crystal, symmetry, case, functional, remark, theoretical optical gap [eV], lab value
orthorhombic Th2Se5, Pbcn, based on the r2SCAN crystal structure, "G0W0 and the Wannier-Mott model, for the lowest exciton, which may be dark or indirect", with the binding by the Wannier–Mott model, 1.45, -
tetragonal InCuTe2, I-42d, structure from r2SCAN with the rVV10 vdW correction, "r²SCAN+rVV10 with independent particles and G0W0's gap, where absorption reaches 1 per μm", -, 1.00, band gap 0.95 eV